Computed values

HSE03 predicts that tetragonal barium arsenide Ba2As (I4/mmm) (remark: without LO-TO splitting) has a top optical phonon of 137 cm⁻¹.
PET-OMat-S (machine-learned potential) gives tetragonal Ti-Pt-Ni compound TiPtNi2 (P4/mmm) (remark: without LO-TO splitting) a top optical phonon of 232 cm⁻¹.
r2SCAN gives γ''-NbNi3 (I4/mmm) (-1% uniaxial strain along [001]) (remark: without LO-TO splitting) a top optical phonon of 246 cm⁻¹.
PBEsol gives NiAs-type ScTe (P6_3/mmc) (-2% [1-100] uniaxial strain) (remark: without LO-TO splitting) a top optical phonon of 233 cm⁻¹.
PBEsol gives β-CuAlO2 (remark: without LO-TO splitting) a top optical phonon of 798 cm⁻¹. In experiments on CuAlO2 (rhombohedral delafossite, R-3m), the highest zone-centre phonon is 767.2 cm⁻¹ (Raman spectroscopy).
PBEsol predicts that CaPbO3 (C2/m) (remark: without LO-TO splitting) has a top optical phonon of 611 cm⁻¹.
PET-OMat-S (machine-learned potential) predicts that tetragonal Cr-Mo-Ni compound CrMoNi8 (P4/m) (remark: without LO-TO splitting) has a top optical phonon of 275 cm⁻¹.
PBEsol predicts that cubic Ta-Pt-Al compound TaPtAl (F-43m) (remark: without LO-TO splitting) has a top optical phonon of 292 cm⁻¹.
HSE06 predicts that cubic Ir-Ag compound IrAg7 (Fm-3m) ((001) plane strained biaxially by +1.5%) (remark: without LO-TO splitting) has a top optical phonon of 176 cm⁻¹.
HSE06 gives tetragonal indium silicide In2Si (I4/mcm) (using the In2Al cell parameters) (remark: without LO-TO splitting) a top optical phonon of 158 cm⁻¹.
HSE06 gives Hf2AlN MAX phase (remark: without LO-TO splitting) a top optical phonon of 544 cm⁻¹.
PBEsol gives tetragonal copper zinc hafnium sulfide Cu2ZnHfS4 (I-42m) ((001) plane strained biaxially by -0.8%) (remark: without LO-TO splitting) a top optical phonon of 370 cm⁻¹.
MACE-MPA-0 (machine-learned potential) gives Mg3Hg3Zn2O8 (P4mm) (remark: without LO-TO splitting) a top optical phonon of 533 cm⁻¹.
r2SCAN gives hexagonal Sc2PBi (P6_3/mmc) (remark: without LO-TO splitting) a top optical phonon of 299 cm⁻¹.
PET-OMat-S (machine-learned potential) gives tetragonal tantalum ruthenium germanide TaRu3Ge2 (P4/mmm) (+1.6% [001] uniaxial strain) (remark: without LO-TO splitting) a top optical phonon of 246 cm⁻¹.
SevenNet-l3i5+D3(BJ) (machine-learned potential) gives trigonal H2As2ZrO6 (P-3m1) (remark: without LO-TO splitting) a top optical phonon of 2119 cm⁻¹.
rev-vdW-DF2 predicts that trigonal HfMoS3Te (P3m1) (remark: without LO-TO splitting) has a top optical phonon of 427 cm⁻¹.
BEEF-vdW predicts that monoclinic Cd2Zn2STe2Se (Pm) (remark: without LO-TO splitting) has a top optical phonon of 243 cm⁻¹.
r2SCAN predicts that AgAlSnS4 (I-4) (+0.8% biaxial strain in the (001) plane) (remark: without LO-TO splitting) has a top optical phonon of 448 cm⁻¹.
r2SCAN gives triclinic CdZnSi2SbP3 (P1) (at 6 GPa) (remark: without LO-TO splitting) a top optical phonon of 515 cm⁻¹.
SOGGA gives infinite-layer SrCuO2 (P4/mmm) (sheared by +6.75% between the [110] and [001] axes) (remark: without LO-TO splitting) a top optical phonon of 523 cm⁻¹. As measured, unstrained SrCuO2 (Cmcm) has a highest zone-centre phonon of 580 cm⁻¹ (single crystal, polarized far-infrared reflectivity fit).
HISS gives rhombohedral Ba2BiSbO6 (R-3) (remark: without LO-TO splitting) a top optical phonon of 744 cm⁻¹.
PBEsol gives tetragonal Lu-Y-In-Ga compound LuYInGa (P4mm) (remark: without LO-TO splitting) a top optical phonon of 153 cm⁻¹.
PBEsol predicts that orthorhombic thallium niobium oxide Tl3NbO4 (Imm2) (remark: without LO-TO splitting) has a top optical phonon of 814 cm⁻¹.
r2SCAN gives monoclinic magnesium vanadium oxide Mg2V2O7 (C2/m) (remark: without LO-TO splitting) a top optical phonon of 933 cm⁻¹.
PET-OMAD-S (machine-learned potential) gives stannite Cu2HgGeS4 ((110) plane strained biaxially by -0.5%) (remark: without LO-TO splitting) a top optical phonon of 366 cm⁻¹.
PBEsol predicts that InGa4As5 (I-4) (remark: without LO-TO splitting) has a top optical phonon of 259 cm⁻¹.
PBEsol gives orthorhombic CdHgSTe (Pmm2) (under biaxial strain of +1.6% in the (001) plane, other dimensions fixed) (remark: without LO-TO splitting) a top optical phonon of 243 cm⁻¹.
vdW-DF-C09 gives cubic platinum silicide PtSi2 (Fm-3m) (remark: without LO-TO splitting) a top optical phonon of 314 cm⁻¹.
PBEsol gives tetragonal magnesium lanthanum niobium oxide Mg2LaNbO6 (I4/m) (remark: without LO-TO splitting) a top optical phonon of 862 cm⁻¹.
PBEsol gives Cu4Zr2Se3S3 (Cm) (-4.5% biaxial strain in the (001) plane) (remark: without LO-TO splitting) a top optical phonon of 354 cm⁻¹.
r2SCAN predicts that trigonal Ga3Al3N2As4 (P3m1) (remark: without LO-TO splitting) has a top optical phonon of 692 cm⁻¹.